Bi2Cs3Rb3 in #156 (-1.6% biaxial strain parallel to (0001)) was studied in HSE06, where its lattice constant a equals 6.451 Å, its lattice constant c equals 12.04 Å, its density equals 4.106 g/cm³, its mean distance to the nearest neighbour equals 3.853 Å, its shortest distance from Cs to its first shell of neighbours equals 3.968 Å and its longest distance from Cs to its first shell of neighbours equals 4.264 Å.

C2H3P in #36 (P = 3 GPa) was studied in HSE06+D3, where its lattice constant a equals 5.742 Å, its lattice constant b equals 5.108 Å, its density equals 1.475 g/cm³, its mean distance to the nearest neighbour equals 1.224 Å, its shortest distance from P to its first shell of neighbours equals 1.536 Å and its longest distance from P to its first shell of neighbours equals 1.536 Å.

TaMnPd6 in P4/mmm (at 15 GPa) was studied in PBEsol, where its lattice constant a equals 3.810 Å, its lattice constant c equals 7.595 Å, its density equals 13.17 g/cm³, its mean distance to the nearest neighbour equals 2.687 Å, its shortest distance from Mn to its first shell of neighbours equals 2.694 Å and its longest distance from Mn to its first shell of neighbours equals 2.694 Å.

monoclinic Al2O4Sr (-0.5% biaxial strain parallel to (100)) was studied in r2SCAN, where its lattice constant a equals 5.188 Å, its lattice constant b equals 8.769 Å, its lattice constant c equals 8.410 Å, its density equals 3.576 g/cm³, its mean distance to the nearest neighbour equals 1.860 Å and its shortest distance from O to its first shell of neighbours equals 1.743 Å. Measurements on Al2O4Sr (P21) find a = 8.447, b = 8.816, c = 5.163 Å (diffraction, on the paper's own axes).

Cl6MgZn2 in #12 was studied in r2SCAN+rVV10, where its lattice constant a equals 15.52 Å, its lattice constant b equals 3.565 Å, its lattice constant c equals 7.132 Å, its density equals 3.181 g/cm³, its mean distance to the nearest neighbour equals 2.458 Å and its β of the conventional cell equals 103.3 °.

Se5V in #63 (FM) was studied in r2SCAN+D3(BJ), where its lattice constant a equals 3.570 Å, its lattice constant b equals 13.37 Å, its lattice constant c equals 11.92 Å, its density equals 5.205 g/cm³ and its mean distance to the nearest neighbour equals 2.471 Å.

Ag4O5W in #87 (-2% biaxial strain parallel to (001)) was studied in r2SCAN, where its lattice constant a equals 8.336 Å, its lattice constant c equals 3.856 Å, its density equals 8.618 g/cm³, its mean distance to the nearest neighbour equals 2.069 Å, its shortest distance from O to its first shell of neighbours equals 1.923 Å and its longest distance from O to its first shell of neighbours equals 1.928 Å.

O3RuSr in #74 (-2% biaxial strain parallel to (010)) was studied in r2SCAN, where its lattice constant a equals 5.424 Å, its lattice constant b equals 7.937 Å, its lattice constant c equals 5.517 Å, its density equals 6.619 g/cm³, its mean distance to the nearest neighbour equals 2.065 Å and its shortest distance from Ru to its first shell of neighbours equals 1.953 Å. As measured, unstrained O3RuSr (orthorhombic, Pnma) has a density of 6.484 g/cm³.

Al4AsBi6In3 in #160 was studied in r2SCAN, where its lattice constant a equals 4.552 Å, its lattice constant c equals 78.19 Å, its density equals 6.324 g/cm³, its mean distance to the nearest neighbour equals 2.756 Å, its shortest distance from Al to its first shell of neighbours equals 2.747 Å and its longest distance from Al to its first shell of neighbours equals 2.775 Å.

ZrNbC in P-3m1 (at 5 GPa) was studied in r2SCAN, where its lattice constant a equals 3.189 Å, its lattice constant c equals 20.68 Å, its density equals 7.153 g/cm³, its mean distance to the nearest neighbour equals 2.228 Å, its shortest distance from C to its first shell of neighbours equals 2.187 Å and its longest distance from C to its first shell of neighbours equals 2.293 Å.

Within r2SCAN+rVV10, ReS2Se4Ti2 in #156 is found to have a lattice constant a of 3.400 Å, a lattice constant c of 19.35 Å, a density of 5.676 g/cm³ and a mean distance to the nearest neighbour of 2.504 Å.

Within HSE06, MoO8SiY2 in #82 is found to have a lattice constant a of 5.022 Å, a lattice constant c of 10.99 Å, a density of 5.152 g/cm³ and a mean distance to the nearest neighbour of 1.813 Å.

Cd2N4NbW in #187 (P = 10 GPa) was studied in r2SCAN, where its lattice constant a equals 3.004 Å, its lattice constant c equals 11.49 Å, its density equals 10.31 g/cm³, its mean distance to the nearest neighbour equals 2.188 Å, its shortest distance from Nb to its first shell of neighbours equals 2.140 Å and its longest distance from Nb to its first shell of neighbours equals 2.140 Å.

Ta2WGe2 in P4/mbm (+3% biaxial strain in the (001) plane) was studied in r2SCAN, where its lattice constant a equals 6.885 Å, its lattice constant c equals 3.477 Å, its density equals 13.92 g/cm³, its mean distance to the nearest neighbour equals 2.627 Å, its shortest distance from W to its first shell of neighbours equals 2.667 Å and its longest distance from W to its first shell of neighbours equals 2.667 Å.

LiAgCu4Ga2S8 in Amm2 (-2% biaxial strain in the (010) plane) was studied in r2SCAN, where its lattice constant a equals 7.483 Å, its lattice constant b equals 7.817 Å, its lattice constant c equals 10.13 Å, its density equals 4.287 g/cm³, its mean distance to the nearest neighbour equals 2.268 Å and its shortest distance from Ga to its first shell of neighbours equals 2.248 Å.

CoSnF6 in I4/m (no spin) was studied in PBEsol, where its lattice constant a equals 5.420 Å, its lattice constant c equals 7.851 Å, its density equals 4.200 g/cm³ and its mean distance to the nearest neighbour equals 1.919 Å.

IrRh7 in #225 was studied in r2SCAN, where its lattice constant a equals 7.610 Å, its density equals 13.75 g/cm³ and its mean distance to the nearest neighbour equals 2.691 Å.

MoRu5 in Cmmm (+2% biaxial strain in the (001) plane) was studied in r2SCAN, where its lattice constant a equals 3.888 Å, its lattice constant b equals 11.74 Å, its lattice constant c equals 3.731 Å, its density equals 11.72 g/cm³, its mean distance to the nearest neighbour equals 2.675 Å and its shortest distance from Ru to its first shell of neighbours equals 2.665 Å.

Al8Ga4La2PdPt in #139 was studied in r2SCAN, where its lattice constant a equals 6.064 Å, its lattice constant c equals 16.42 Å, its density equals 5.908 g/cm³ and its mean distance to the nearest neighbour equals 2.611 Å.

C7H10O5 in P21 (at 1 GPa) was studied in r2SCAN+D3(BJ), where its lattice constant a equals 5.040 Å, its lattice constant c equals 9.431 Å, its density equals 1.616 g/cm³, its mean distance to the nearest neighbour equals 1.143 Å, its shortest distance from O to its first shell of neighbours equals 0.989 Å and its longest distance from O to its first shell of neighbours equals 1.473 Å.

Within HSE06+D3, SiBr4 in I-43m (remark: doubtful: two programs disagree under rev-vdW-DF2) is found to have a lattice constant a of 7.573 Å.

Within r2SCAN, NiAuIn4 in P4/mmm is found to have a lattice constant a of 4.435 Å, a lattice constant c of 6.572 Å, a density of 9.185 g/cm³ and a mean distance to the nearest neighbour of 2.709 Å.

InNbPt in #189 was studied in r2SCAN, where its lattice constant a equals 7.749 Å, its lattice constant c equals 3.095 Å, its density equals 12.47 g/cm³ and its mean distance to the nearest neighbour equals 2.788 Å.

rock-salt CdS was studied in HSE06, where its lattice constant a equals 5.459 Å, its density equals 5.899 g/cm³, its mean distance to the nearest neighbour equals 2.729 Å, its shortest distance from Cd to its first shell of neighbours equals 2.729 Å and its longest distance from Cd to its first shell of neighbours equals 2.729 Å. Measurements on it find a = 5.464 Å (powder). Measurements on CdS (greenockite, P63mc) find a density of 4.819 g/cm³.